Simulation summary

AgCu₃Na₂O₆ (No. 12), temperature: 300 by Boltzmann equation in PET-MAD, on a structure that the potential relaxed and DFT didn't → mean lattice thermal conductivity at 300 K by the Boltzmann equation in a learned potential 10.31 W/(m K), lattice thermal conductivity in its best direction at 300 K by the Boltzmann equation in a learned potential 25.57 W/(m K), lattice thermal conductivity in its worst direction at 300 K by the Boltzmann equation in a learned potential 2.50 W/(m K), ratio of the best direction's lattice thermal conductivity to the worst's at 300 K by the Boltzmann equation in a learned potential 10.22, mean lattice thermal conductivity with one isotope of each element at 300 K by the Boltzmann equation in a learned potential 10.39 W/(m K), mean width of the phonons, as a share of their frequency, at 300 K by the Boltzmann equation in a learned potential 2.30 %
HfScTi (No. 40) by r2SCAN → density 7.07 g/cm³, cohesive energy 4.97 eV/atom, states at Fermi level 0.815 per eV per atom
AgAsS2 (R-3), temperature: 300 by HSE06 → lattice thermal conductivity in its best direction at 300 K by the Boltzmann equation in HSE06 0.78 W/(m K), mean lattice thermal conductivity with one isotope of each element at 300 K by the Boltzmann equation in HSE06 0.67 W/(m K), share of the heat-carrying phonons' scattering that is by four-phonon collisions at 300 K by the Boltzmann equation in HSE06 16.7 %, free path beyond which half of the heat is carried at 300 K by the Boltzmann equation in HSE06 41.9 nm, lattice thermal conductivity along a at 300 K by the Boltzmann equation in HSE06 0.78 W/(m K), lattice thermal conductivity along b at 300 K by the Boltzmann equation in HSE06 0.78 W/(m K)
S₄Sn₂TeTl₂ (No. 15) by r²SCAN+rVV10 → shear modulus 15 GPa, Young's modulus 39 GPa
AuCa₂P (No. 11) by HSE06 → calculated band gap 0.8 eV
sodium holmium fluoride (NaHoF₄) (No. 5) by r2SCAN → energy of formation -4.0 eV/atom; vs measured: NaHoF4 (alloy, P-6): formation enthalpy = -2308 kJ/mol, or -3.987 eV/atom (298 K, oxide melt solution calorimetry)
NbO₆PbTlZr (No. 160) by HSE06 → calculated least direct gap 3.25 eV, density 8.16 g/cm³, energy above competing phases 65 meV/atom
ordered GeSe₀.₂₅S₁.₇₅ (No. 15) by optB86b-vdW → volume 25 Å³/atom
C₂N₄Th (No. 70), temperature: 300 by HSE06 → lattice thermal conductivity along c at 300 K by the Boltzmann equation in HSE06 8.42 W/(m K)
zirconium nitride (ZrN) (No. 194), spin-orbit: if heavy by r2SCAN → phonon-limited resistivity at 300 K along the best direction 18.28 μΩ cm, ratio of the highest to the lowest resistivity by direction 2.63, phonon-limited resistivity at 77 K by Ziman's formula in r2SCAN, with any correction for spin-orbit coupling 2.13 μΩ cm, rise of the phonon-limited resistivity with temperature at 300 K in r2SCAN, with any correction for spin-orbit coupling 0.458 % per K, Drude lifetime of the electrons at 300 K in r2SCAN, with any correction for spin-orbit coupling 29.0 fs, plasma energy in r2SCAN, with any correction for spin-orbit coupling 2.33 eV
ClISn (No. 62), carriers: electrons by HSE06 with spin-orbit coupling where it matters, over all directions → mean electron mass 0.52 m_e
BaSr2Nb4O8Te (P21/m) by PBEsol → net moment 0.0 μB/atom
BeSeTeZn (No. 160), (112̄0) face by r²SCAN+rVV10 → ionization energy 5.7 eV
F₄RbSb (No. 40), (1 5 1) face by r2SCAN → surface energy 0.2 J/m2
AlCNSi (No. 156) by HSE06 → calculated least direct gap 5.36 eV
Ti5Sn3 (P63/mcm), (10-11) surface by r2SCAN → surface energy 1.7 J/m2